Calculated properties

SiGe4 (R-3m), at 1.5 GPa by GW (G0W0@HSE06) => theoretical direct band gap 1.283 eV; vs expt.: Si0.2Ge0.8 (hexagonal (lonsdaleite, 2H) random alloy, P63/mmc): band gap 0.57 eV (nanostructure, 4 K, photoluminescence)